Calculated properties

HSE06+D3 run on C4H11NO2S (space group Pmn21) finished: theoretical minimum direct energy gap = 8.096 eV, orientationally averaged effective hole mass (harmonic average) = 1.469 mₑ
rSCAN run on Sc4In3N7 (space group I4/mmm), under biaxial strain of +0.5% in the (001) plane finished: theoretical minimum direct energy gap = 0.983 eV
optB88-vdW run on NaSbO3 (space group Cmcm), uniaxial strain ∥ [010]: -2% finished: theoretical minimum direct energy gap = 1.200 eV; vs measured: unstrained NaSbO3 (ilmenite, R-3): band gap = 3.6 eV
HSE06+D3(BJ) run on C6H4ClNO (space group P21), at a pressure of 1.5 GPa finished: theoretical minimum direct energy gap = 2.574 eV
TASK run on ordered In0.5Al0.5As (space group P3m1), under biaxial strain of -2% in the (11-20) plane finished: theoretical minimum direct energy gap = 1.864 eV
r2SCAN run on Pb5Sn2Se7 (space group Immm), Immm atomic arrangement with 29% mixed pairs finished: theoretical minimum direct energy gap = 0.275 eV
PBEsol0 run on HP1-SiS2 (space group P21/c) finished: theoretical minimum direct energy gap = 5.149 eV
M05 run on LaOBr (space group P4/nmm) finished: theoretical minimum direct energy gap = 6.455 eV; vs measured: optical gap = 5.35 eV (powder, diffuse reflectance edge)
HSE06 run on ordered Zn0.5Cd0.5KF3 (space group P4/mmm), at a pressure of 3 GPa finished: theoretical minimum direct energy gap = 7.197 eV
MGGAC run on SeO2 (space group P212121), +3.6% shear strain between [100] and [001] finished: theoretical minimum direct energy gap = 4.221 eV
r2SCAN run on Ge3SSeTe (space group Cm) (remark: doubtful: it relaxed to a cell whose proportions differ from the given one's by over 8%) finished: theoretical minimum direct energy gap = 0.837 eV
HSE06 run on Hf2SnS6 (space group P-3m1) finished: theoretical minimum direct energy gap = 2.583 eV